SevenNet-l3i5 (machine-learned potential) run on TiReSi (space group P-62m), +3% uniaxial strain along [0001], other dimensions held (remark: without LO-TO splitting) finished: top zone-centre optical mode = 341 cm-1
MACE-MPA-0 (machine-learned potential) run on As2Ba2Mn3O2 (space group #119), uniaxial strain ∥ [110]: -3% finished: average volume per atom = 20.8 Å³/atom
PET-MAD-S 1.6+D3(BJ) (machine-learned potential) run on Sb2Te3 (space group R-3m), at 1 GPa finished: lowest optical phonon frequency at Γ (imaginary shown as negative) = 53.53 cm-1
r2SCAN+D3(BJ) run on antifluorite Li2Te, under 1 GPa pressure finished: average volume per atom = 21.7 Å³/atom [experimental value: Li2Te (Fm-3m) at ambient pressure: volume = 22.93 Å³/atom (diffraction)]
PBEsol run on AsBiGaP (space group #156) finished: computed bandgap = 0.00 eV
LDA run on BrSbSn (space group #156) finished: average volume per atom = 30.1 Å³/atom
LDA run on Al3AsP2 (space group #44), biaxially strained by +2.4% in the (001) plane, cell otherwise fixed finished: computed bandgap = 1.32 eV
r2SCAN run on BGa3P3Sb (space group #25) (remark: doubtful) finished: average DOS within approximately ±0.2 eV of the Fermi level = 0.026 states/eV per atom
SevenNet-0 (machine-learned potential) run on ScSr2BiO6 (space group Imm2) finished: heat of formation = -2.42 eV atom⁻¹
GFN1-xTB (tight binding) run on ordered W0.75Mo0.25Se2 (space group #44), under biaxial strain of -4.5% in the (010) plane finished: computed direct band gap = 1.135 eV
HSE06 run on GeSe2 (space group #122), uniaxial strain ∥ [001]: +4.5% finished: computed direct band gap = 2.509 eV [experimental value: unstrained GeSe2 (P21/c): band gap = 2.5 eV (crystalline)]
PBEsol+U run on Ba2O6SnTi (space group #38) finished: average volume per atom = 13.6 Å³/atom
PBE run on alpha-Zr (space group P63/mmc), +0.5% uniaxial strain along [0001] finished: a-axis length = 3.226 Å, cell length c = 5.205 Å, calculated density = 6.460 g cm⁻³, mean nearest-neighbour distance = 3.200 Å, shortest Zr–X distance (X in the first shell) = 3.200 Å, longest center-to-vertex distance in the Zr coordination polyhedron = 3.226 Å [experimental value: unstrained Zr (P63/mmc): a = 3.231, c = 5.148 Å; unstrained Zr (hcp, P63/mmc): density = 6506 kg/m³]
PBEsol run on GeO8SiSn2 (space group #82), under biaxial strain of +1.6% in the (110) plane finished: strain energy per atom = 3.389 meV atom⁻¹, average in-plane stress (σ_xx + σ_yy)/2 (tensile > 0) = 3.460 GPa
PBEsol run on InGa4AlN6 (space group Cm) finished: directionally averaged hole effective mass (harmonic mean) = 0.486 mₑ
PBEsol run on Cu3Au-type MnPd3 finished: C12 = 152.2 GPa, C44 = 102.0 GPa, maximum spin magnetic moment on a single atom = 3.848 Bohr magnetons, Poisson's ratio (Hill) = 0.325, speed of sound (longitudinal, polycrystalline) = 5.042 km/s, isotropic aggregate V_S = 2.569 km/s [experimental value: MnPd3 (long-period Cu3Au-type superlattice, I4/mmm): ordered moment = 4.1 μB (powder, for Mn, neutron diffraction)]